DFT results

Q: What does r2SCAN+rVV10 give for GeBiSbSe4 (space group R3m)?
A: The calculated lowest direct bandgap is 0.298 eV.

Task: estimate the GLLB-SC result for the B3 AlSb (110) surface (8.7 Å slab).
Answer: calculated lowest direct bandgap 2.017 eV
In experiments on bulk AlSb (F-43m), the smallest direct gap is 2.22 eV (300 K).

Q: What does HSEsol give for AlB2P3 (space group P3m1)?
A: The calculated lowest direct bandgap is 2.232 eV.

Task: estimate the LDA result for a two-dimensional structure of Al2SeS (space group P-3m1) (2 layers thick).
Answer: calculated lowest direct bandgap 2.456 eV

Task: estimate the HSE06 result for ilmenite NaBiO3 (space group R-3).
Answer: calculated lowest direct bandgap 2.736 eV

Task: estimate the r2SCAN result for the CsCl-type RbBr (110) surface (space group Pm-3m) (17.3 Å slab).
Answer: calculated lowest direct bandgap 4.456 eV
As measured, bulk RbBr (rocksalt, Fm-3m) has a band gap of 7.4 eV.

Task: estimate the HSE06@PBE result for the (10-10) surface of hexagonal InGaO3 (space group P63/mmc) (11.4 Å film).
Answer: calculated lowest direct bandgap 2.859 eV
In experiments on bulk InGaO3 (β-Ga2O3 type, C2/m), the band gap is 3.3 eV (approximate).

Task: estimate the PBE+D3(BJ) result for a two-dimensional structure of PdPtCl4 (space group Pc) (2 layers thick).
Answer: calculated lowest direct bandgap 1.103 eV

Q: What does PBE+D3(BJ) give for the SnGeSiN4 (010) surface (space group P21/m) (6.3 Å slab)?
A: The calculated lowest direct bandgap is 0.747 eV.

Q: What does HSE06+D3(BJ)-ATM give for WMoSe4 (space group Pmmn)?
A: The calculated lowest direct bandgap is 1.598 eV.
Measurements on WMoSe4 (alloy, P63/mmc) find a smallest direct gap of 1.6 eV (80 K, reflectance).

Task: estimate the PBE0@PBE result for the MgSiN2 (11-20) surface (space group P3m1) (6.2 Å slab).
Answer: calculated lowest direct bandgap 3.859 eV
Measurements on MgSiN2 (Pna21) find a smallest direct gap of 6.35 eV (film, optical transmittance).

Q: What does PBEsol give for a thin (100)-oriented layer of HfO2 (approximately 9 Å thick, with Ti on the outermost Hf sites)?
A: The calculated lowest direct bandgap is 1.534 eV.